Computed values

Task: estimate the HSE06 result for ScInS<sub>2</sub> (space group R3m) (-3.6% (0001) biaxial strain).
Answer: a 3.599 Å, unit-cell parameter c 22.97 Å, D<sub>calc</sub> 4.329 g/cm3, average nearest-neighbor distance 2.693 Å, distance from sulfur to the closest atom in its first coordination shell 2.556 Å and distance from sulfur to the furthest atom in its first coordination sphere 2.556 Å

Task: estimate the r2SCAN result for Zn3PI3 (space group Pm) (-2.4% uniaxial strain along [100]).
Answer: a 6.749 Å, b 4.152 Å, unit-cell parameter c 7.391 Å, D<sub>calc</sub> 4.873 g/cm3, average nearest-neighbor distance 2.464 Å and distance from zinc to the closest atom in its first coordination shell 2.285 Å
In the lab, unstrained Zn3PI3 (disordered defect zincblende, F-43m) shows a density of 4.87 g/cm³.

Q: What does r2SCAN give for In3GaTeS3 (space group Pm)?
A: The a is 4.898 Å, the b is 4.003 Å, the unit-cell parameter c is 10.68 Å, the D<sub>calc</sub> is 5.059 g/cm3, the average nearest-neighbor distance is 2.514 Å and the lattice parameter β (conventional cell) is 90.81 degrees.

Task: estimate the r2SCAN result for TaV2Ga (space group P4/mmm).
Answer: a 3.203 Å, unit-cell parameter c 5.750 Å, D<sub>calc</sub> 9.922 g/cm3 and average nearest-neighbor distance 2.669 Å

Task: estimate the r2SCAN result for Lu<sub>2</sub>Si<sub>2</sub>O<sub>7</sub> (space group C2/m).
Answer: a 6.758 Å, b 8.831 Å, unit-cell parameter c 4.727 Å, D<sub>calc</sub> 6.238 g/cm3, average nearest-neighbor distance 1.731 Å and lattice parameter β (conventional cell) 102.1 degrees
Measurements on Lu2Si2O7 (C2/m) find a = 6.762, b = 8.835, c = 4.711 Å (293 K, X-ray diffraction, on the paper's own axes) and a density of 6.23 g/cm³ (thortveitite type, monoclinic).

Q: What does r2SCAN give for AgIn<sub>3</sub>Sb<sub>2</sub>Te<sub>2</sub> (space group P-4m2) (+2% (001) biaxial strain)?
A: The a is 4.701 Å, the unit-cell parameter c is 12.75 Å, the D<sub>calc</sub> is 5.608 g/cm3, the average nearest-neighbor distance is 2.828 Å, the distance from indium to the closest atom in its first coordination shell is 2.843 Å and the distance from indium to the furthest atom in its first coordination sphere is 2.866 Å.

Task: estimate the r2SCAN result for Ga4AlN2P3 (space group R3m).
Answer: a 3.600 Å, unit-cell parameter c 44.19 Å, D<sub>calc</sub> 4.287 g/cm3 and average nearest-neighbor distance 2.107 Å

Q: What does r2SCAN give for IrB (space group P6<sub>3</sub>/mmc)?
A: The a is 3.473 Å, the unit-cell parameter c is 3.992 Å, the D<sub>calc</sub> is 16.17 g/cm3 and the average nearest-neighbor distance is 2.118 Å.

Q: What does r2SCAN give for ZrFe<sub>4</sub>Au (space group F-43m)?
A: The a is 6.975 Å, the D<sub>calc</sub> is 10.01 g/cm3, the average nearest-neighbor distance is 2.596 Å, the distance from gold to the closest atom in its first coordination shell is 2.894 Å and the distance from gold to the furthest atom in its first coordination sphere is 3.020 Å.

Task: estimate the r2SCAN result for AuSiAs (space group R3m).
Answer: a 3.649 Å, unit-cell parameter c 17.67 Å, D<sub>calc</sub> 7.334 g/cm3 and average nearest-neighbor distance 2.334 Å

Task: estimate the PBEsol result for Mo<sub>3</sub>Ni<sub>2</sub> (space group C2/m).
Answer: a 12.42 Å, b 4.231 Å, unit-cell parameter c 2.574 Å, D<sub>calc</sub> 10.15 g/cm3, average nearest-neighbor distance 2.522 Å and lattice parameter β (conventional cell) 101.3 degrees

Task: estimate the r2SCAN result for IrPt<sub>2</sub>Al<sub>2</sub> (space group P-3m1) (pressurized to 5 GPa).
Answer: a 4.076 Å, unit-cell parameter c 5.129 Å, D<sub>calc</sub> 14.32 g/cm3, average nearest-neighbor distance 2.497 Å, distance from aluminum to the closest atom in its first coordination shell 2.491 Å and distance from aluminum to the furthest atom in its first coordination sphere 2.974 Å

Q: What does r2SCAN give for ordered Cd<sub>0.8</sub>Hg<sub>0.2</sub>S<sub>0.6</sub>Te<sub>0.4</sub> (space group R3m)?
A: The a is 4.352 Å, the unit-cell parameter c is 53.41 Å, the D<sub>calc</sub> is 5.696 g/cm3, the average nearest-neighbor distance is 2.626 Å, the distance from sulfur to the closest atom in its first coordination shell is 2.533 Å and the distance from sulfur to the furthest atom in its first coordination sphere is 2.617 Å.

Task: estimate the r2SCAN result for zinc blende BN (+3.6% [111] uniaxial strain).
Answer: a 3.651 Å, D<sub>calc</sub> 3.389 g/cm3, average nearest-neighbor distance 1.566 Å, distance from nitrogen to the closest atom in its first coordination shell 1.566 Å, distance from nitrogen to the furthest atom in its first coordination sphere 1.626 Å and strain averaged over the two transverse directions -0.240 %
Experimentally, unstrained BN (zincblende, F-43m) has a = 3.615 Å (298 K) and a density of 3.49 g/cm³ (ceramic, sintered compact).

Task: estimate the r2SCAN result for ordered In<sub>0.5</sub>Ga<sub>0.5</sub>Sn (space group P4/mmm).
Answer: a 3.373 Å, unit-cell parameter c 8.755 Å, D<sub>calc</sub> 7.034 g/cm3 and average nearest-neighbor distance 3.158 Å

Q: What does HSE06 give for Sr<sub>2</sub>SnO<sub>4</sub> (space group Cmce)?
A: The a is 5.715 Å, the b is 12.47 Å, the unit-cell parameter c is 5.816 Å, the D<sub>calc</sub> is 5.734 g/cm3, the average nearest-neighbor distance is 2.152 Å and the distance from oxygen to the closest atom in its first coordination shell is 2.049 Å.

Q: What does r2SCAN give for Li<sub>5</sub>PS (space group P4/mmm)?
A: The a is 4.065 Å, the unit-cell parameter c is 5.986 Å, the D<sub>calc</sub> is 1.641 g/cm3, the average nearest-neighbor distance is 2.496 Å, the distance from phosphorus to the closest atom in its first coordination shell is 2.596 Å and the distance from phosphorus to the furthest atom in its first coordination sphere is 2.874 Å.

Task: estimate the HSE06 result for ordered Ga<sub>0.25</sub>Al<sub>0.75</sub>As<sub>0.25</sub>Sb<sub>0.75</sub> (space group Amm2).
Answer: a 4.282 Å, b 8.556 Å, unit-cell parameter c 12.09 Å, D<sub>calc</sub> 4.431 g/cm3, average nearest-neighbor distance 2.574 Å and distance from antimony to the closest atom in its first coordination shell 2.624 Å

Q: What does r2SCAN give for ordered Sc<sub>0.5</sub>Ga<sub>0.5</sub>N (space group P3m1) (-3% [1-100] uniaxial strain)?
A: The a is 3.306 Å, the unit-cell parameter c is 5.322 Å, the D<sub>calc</sub> is 4.614 g/cm3, the average nearest-neighbor distance is 1.979 Å, the distance from gallium to the closest atom in its first coordination shell is 1.946 Å and the distance from gallium to the furthest atom in its first coordination sphere is 2.019 Å.

Task: estimate the r2SCAN result for Al2CTe (space group P-4m2).
Answer: a 3.643 Å, unit-cell parameter c 5.664 Å, D<sub>calc</sub> 4.276 g/cm3, average nearest-neighbor distance 2.188 Å and mean bond length at the Te site for 4-fold coordination 2.652 Å

Q: What does r2SCAN give for ordered Mg<sub>0.5</sub>Zn<sub>0.5</sub>S<sub>0.5</sub>Se<sub>0.5</sub> (space group R3m) (+1.5% (10-10) biaxial strain)?
A: The a is 3.978 Å, the unit-cell parameter c is 39.97 Å, the D<sub>calc</sub> is 3.602 g/cm3, the average nearest-neighbor distance is 2.429 Å, the distance from selenium to the closest atom in its first coordination shell is 2.461 Å and the distance from selenium to the furthest atom in its first coordination sphere is 2.607 Å.

Q: What does HSE06 give for KMg<sub>4</sub>SbBi<sub>2</sub> (space group P4/mmm) (+2.4% [001] uniaxial strain)?
A: The a is 4.730 Å, the unit-cell parameter c is 11.49 Å, the D<sub>calc</sub> is 4.368 g/cm3, the average nearest-neighbor distance is 3.047 Å, the distance from potassium to the closest atom in its first coordination shell is 4.022 Å and the distance from potassium to the furthest atom in its first coordination sphere is 4.730 Å.

Q: What does r2SCAN give for α-Li<sub>2</sub>O?
A: The a is 4.573 Å, the D<sub>calc</sub> is 2.075 g/cm3, the average nearest-neighbor distance is 1.980 Å, the distance from oxygen to the closest atom in its first coordination shell is 1.980 Å and the distance from oxygen to the furthest atom in its first coordination sphere is 1.980 Å.
In the lab, it shows a = 4.623 Å (diffraction) and a density of 2013 kg/m³ (298 K).

Task: estimate the r2SCAN+rVV10 result for Sb<sub>2</sub>S<sub>2</sub>Te (space group R3m).
Answer: a 4.026 Å, unit-cell parameter c 28.71 Å, D<sub>calc</sub> 5.379 g/cm3 and average nearest-neighbor distance 2.828 Å

Q: What does r2SCAN give for CuTiGe (space group I4/mmm)?
A: The a is 3.633 Å, the unit-cell parameter c is 13.14 Å, the D<sub>calc</sub> is 7.049 g/cm3 and the average nearest-neighbor distance is 2.545 Å.

Q: What does r2SCAN give for Cs<sub>2</sub>GeF<sub>6</sub> (space group Fm-3m)?
A: The a is 8.957 Å, the D<sub>calc</sub> is 4.182 g/cm3 and the average nearest-neighbor distance is 2.121 Å.
Experiment gives it a = 9.01 Å (K2PtCl6 type (J1_1)) and a density of 4.1 g/cm³ (298 K).

Task: estimate the PBEsol result for YInSe<sub>3</sub> (space group P2<sub>1</sub>/m).
Answer: a 7.226 Å, b 4.133 Å, unit-cell parameter c 10.22 Å, D<sub>calc</sub> 4.973 g/cm3, average nearest-neighbor distance 2.656 Å and lattice parameter β (conventional cell) 105.4 degrees

Q: What does r2SCAN give for TiV<sub>2</sub>N (space group P4/nmm)?
A: The a is 3.022 Å, the unit-cell parameter c is 10.18 Å, the D<sub>calc</sub> is 5.850 g/cm3 and the average nearest-neighbor distance is 2.117 Å.

Task: estimate the r2SCAN result for ordered Ta<sub>0.5</sub>Nb<sub>0.5</sub>WC (space group Pm).
Answer: a 4.772 Å, b 3.090 Å, unit-cell parameter c 5.345 Å, D<sub>calc</sub> 14.02 g/cm3, average nearest-neighbor distance 2.139 Å and mean bond length at the C site for 6-fold coordination 2.152 Å

Task: estimate the r2SCAN result for Hf<sub>4</sub>CN (space group Cmmm).
Answer: a 7.578 Å, b 7.591 Å, unit-cell parameter c 3.299 Å, D<sub>calc</sub> 12.95 g/cm3 and average nearest-neighbor distance 2.248 Å

Task: estimate the r2SCAN result for La<sub>4</sub>Hf (space group R-3m) (pressurized to 2 GPa).
Answer: a 3.494 Å, unit-cell parameter c 43.49 Å, D<sub>calc</sub> 7.951 g/cm3, average nearest-neighbor distance 3.407 Å and mean distance d<sub>avg</sub> of the 12 nearest atoms from the Hf site 3.422 Å

Task: estimate the r2SCAN result for Nb<sub>2</sub>MoZn (space group P4/mmm) (-2.25% [110] uniaxial strain).
Answer: a 3.254 Å, unit-cell parameter c 6.158 Å, D<sub>calc</sub> 8.845 g/cm3, average nearest-neighbor distance 2.735 Å, distance from molybdenum to the closest atom in its first coordination shell 2.728 Å and distance from molybdenum to the furthest atom in its first coordination sphere 3.254 Å